Au6LuY in No. 25 by r²SCAN -> unit-cell parameter a 4.984 Å, length of lattice vector b 6.132 Å, lattice constant c 5.086 Å, density 15.44 g cm⁻³, nearest-neighbor distance averaged over all atoms 2.937 Å, distance from yttrium to the closest atom in its first coordination shell 2.982 Å
PbMgF4 in Cmcm by PET-MAD-S 1.6 (machine-learned potential) (remark: without LO-TO splitting) -> top zone-centre optical mode 601 1/cm
ordered Co2Sn0.5Ge0.5 in No. 26 by WC -> DOS within ~0.4 eV of EF 1.173 states/eV per atom, near-EF spin polarization -33.39 %, maximum local spin moment 0.798 μB
Ag4Ni4Bi in I4/mmm by PET-OMat-S (machine-learned potential) (remark: without LO-TO splitting) -> top zone-centre optical mode 221 1/cm
RbSeO2F in P21/m, -0.8% biaxial strain in the (001) plane by HSE06 -> atomic volume 21.1 Å³ per atom
Be2Ge2P3Bi in No. 5 by r²SCAN -> CBM effective mass 0.30 m_e
InIr2B in No. 63 by PET-OMat-S (machine-learned potential) -> atomic volume 14.1 Å³ per atom
Pb2Ru2LaSr in No. 99 by PBEsol (remark: without LO-TO splitting) -> top zone-centre optical mode 182 1/cm
Al3NiCuIrSc3 in No. 189 by PET-OMat-S (machine-learned potential) -> wavenumber of the lowest-lying optical phonon at the Brillouin zone centre (negative if imaginary) 79.00 1/cm
Sc3O in No. 182, biaxially strained by +0.5% in the (0001) plane by PBEsol -> atomic volume 17.4 Å³ per atom
AlTlRb2Cl6 in No. 123 by r²SCAN -> formation energy per atom -1.63 eV atom⁻¹
Ag2Co4WTi in No. 115 by LDA (VWN) -> DOS within ~0.2 eV of EF 0.432 states/eV per atom
Sn2TiO6 in No. 162 by MACE-MPA-0 (machine-learned potential) -> formation energy per atom -2.12 eV atom⁻¹
tetracyanoethylene in No. 221 by r2SCAN+D3(BJ) -> isotropic shear modulus μ (Hill approximation) 351.4 GPa, aggregate Young's modulus Y (VRH) 812.3 GPa, total-energy difference E − E_P21/c -271.8 meV/atom, polycrystalline Poisson's ratio ν (Hill average) 0.156, polycrystalline longitudinal sound velocity 16.20 km s⁻¹
SrCoCuZn in R3m, on the lattice of SrPdCuZn by PET-OMat-S (machine-learned potential) -> stiffness matrix element C44 10.58 GPa, polycrystalline Poisson's ratio ν (Hill average) 0.257, polycrystalline longitudinal sound velocity 3.351 km s⁻¹, polycrystalline shear wave velocity 1.916 km s⁻¹, ΘD (elastic) 226.1 K
Ni3Pu in No. 166 by SevenNet-l3i5 (machine-learned potential) -> atomic volume 14.3 Å³ per atom; vs experimental value: volume 14.64 Å³/atom (diffraction)
Mg2ZnCdO4 in C2/m by r²SCAN -> average distance from the Cd site to its 6 nearest neighbors 2.296 Å
Ni3Cu2Ga in Cmmm, +3% uniaxial strain along [001] by r²SCAN -> longest Ga–X distance (X = first-shell neighbor) 2.578 Å, avg. transverse strain εT -1.297 %
GaAgSO in No. 5 by B1WC (remark: doubtful: a label or description may not fit the structure that was computed) -> lowest photon energy hν with α ≥ 10 μm⁻¹ 3.462 eV, reflectivity R(λ = 589 nm) 18.79 %, index of refraction at 589 nm 2.525, extinction coefficient at 589 nm 0.099, index of refraction at 193 nm 2.286, extinction coefficient at 193 nm 1.091
VPtGe in P21/m by PBEsol -> bulk modulus K 206 GPa
Ag3Ba2Se2Te2 in No. 139 by vdW-DF-cx -> formation energy per atom -0.78 eV atom⁻¹
Ga5H9 in I4mm, at 1 GPa by HSE06+D3 -> unit-cell parameter a 8.476 Å, density 2.803 g cm⁻³, nearest-neighbor distance averaged over all atoms 1.592 Å, distance from gallium to the closest atom in its first coordination shell 1.511 Å, longest Ga–X distance (X = first-shell neighbor) 1.527 Å
ordered Cd0.25Zn0.75S0.5Se0.5 in No. 25 by LDA -> atomic volume 21.3 Å³ per atom
Pd3RuGe2Si2 in No. 99 by PET-OMat-S (machine-learned potential) -> formation energy per atom -0.41 eV atom⁻¹
Al4Ir5Hf in No. 123, uniaxial strain ε = +2.25% along [001] by WC -> computed energy gap 0.00 eV
Mo7Ti6 in No. 166 by MACE-MPA-0 (machine-learned potential) -> isotropic shear modulus μ (Hill approximation) 39.35 GPa, aggregate Young's modulus Y (VRH) 109.2 GPa, stiffness matrix element C11 240.4 GPa, stiffness matrix element C12 156.2 GPa, stiffness matrix element C13 109.3 GPa, stiffness matrix element C33 230.3 GPa
Lu2S2Te in P-3m1 by SOGGA -> atomic volume 24.1 Å³ per atom
Zn3Pt5 in No. 65 by r²SCAN -> formation energy per atom -0.49 eV atom⁻¹
Ir3PuB2 in No. 191, biaxially strained by +0.8% in the (0001) plane by PBEsol -> unit-cell parameter a 5.663 Å, lattice constant c 2.874 Å, density 17.52 g cm⁻³, nearest-neighbor distance averaged over all atoms 2.293 Å, distance from boron to the closest atom in its first coordination shell 2.177 Å, longest B–X distance (X = first-shell neighbor) 2.177 Å
HfTi2N3 in P21/m by HSE06 -> DOS within ~0.4 eV of EF 0.299 states/eV per atom
Mg2Sc3GaO8 in R-3m by PBEsol (remark: doubtful) -> directionally averaged hole effective mass (harmonic mean) 1.167 m_e
H8As2ClF in No. 216 by r2SCAN+D3(BJ) (remark: doubtful: it includes the strain energy of another functional's geometry) -> formation energy per atom -0.21 eV atom⁻¹